## orthorhombic RuW in Cmmm, constrained to the WMo lattice
r2SCAN results
mean density of states in a window of roughly ±0.2 eV centred on EF: 1.242 states/eV per atom
average Fermi velocity: 4.261 10⁵ m/s

## CuAu-type copper indium disulfide, under uniaxial strain of +1% in the [100] direction
PET-OMAD-S (machine-learned potential) results
remark: without LO-TO splitting
top zone-centre optical mode: 296 cm⁻¹
expt.: unstrained CuInS2 (I-42d): highest zone-centre phonon = 328 cm⁻¹ (infrared spectroscopy)

## C54 titanium digermanide in Fddd, (001) plane strained biaxially by -2.25%
PET-OMat-S (machine-learned potential) results
volume per atom: 15.6 Å³/atom
expt.: unstrained TiGe2 (Fddd): volume = 15.97 Å³/atom (diffraction)

## orthorhombic WTiO5 in Amm2
LAK results
remark: doubtful: so small a gap may close between the k-points
calculated Eg: 0.09 eV

## trigonal Sb4NI in P3m1
rev-vdW-DF2 results
mean density of states in a window of roughly ±0.4 eV centred on EF: 0.395 states/eV per atom

## MgNiPCl in I-4m2
WC results
remark: doubtful: it includes the strain energy of another functional's geometry
ΔEf: -0.46 eV/atom

## PtPdSe2S2, ultrathin sheet
SCAN results
electron affinity (EA): 4.05 eV

## monoclinic GaK3S3 in P2_1/c, constrained to the K3GaSe3 lattice
HSE06 results
calculated min. direct gap: 3.487 eV

## Ta3Ir2Co6Al in Cm
r2SCAN results
volume per atom: 13.1 Å³/atom

## trigonal AlGa5N5Sb in P3m1
HSE03 results
calculated Eg: 0.00 eV

## normal spinel dimagnesium titanate
PBE0 results
calculated min. direct gap: 6.947 eV

## TlCrVO4 in Pmmn
PBE+U results
net spin moment: 0.00 μB per atom

## rhombohedral CdK4P2 in R-3m, [11-20] axis strained by +1.6%, remaining dimensions unchanged
r2SCAN results
lowest q = 0 optical phonon frequency ν_opt (minus sign if imaginary): 51.60 cm⁻¹

## trigonal GaCu2YO4 in P-3m1
mBJ results
orientationally averaged effective hole mass (harmonic average): 4.902 m₀

## rhombohedral MnSbO3 in R3m, (0001) plane strained biaxially by -1%
revTPSS results
mean density of states in a window of roughly ±0.2 eV centred on EF: 0.135 states/eV per atom
spin polarisation of the electronic states near the Fermi level: 100 %
largest atomic spin magnetic moment: 3.653 μ_B

## orthorhombic ordered Sc0.4In0.4Al0.2N in Imm2
PBE results
remark: doubtful
orientationally averaged effective hole mass (harmonic average): 0.439 m₀